Simulation summary

PdSeS (P21/c) by SCAN -> theoretical bandgap 0.00 eV; vs expt.: PdSeS (PdS2 type): band gap = 0.65 eV
vanadium disilicide (Fddd), (001)-oriented surface, 6.2 Å thick film by DFT-PBEsol -> theoretical bandgap 0.00 eV; vs expt.: bulk VSi2 (P6222): band gap = 0 eV (a metal, no gap)
Pb2SbAs3O12 (P312) by hybrid DFT (HSE06) -> theoretical bandgap 3.26 eV
GeBi2Te4 (R-3m), atomically thin sheet, 1-layer slab by rVV10 -> theoretical bandgap 0.99 eV; vs expt.: bulk GeBi2Te4 (R-3m): band gap = 0.2 eV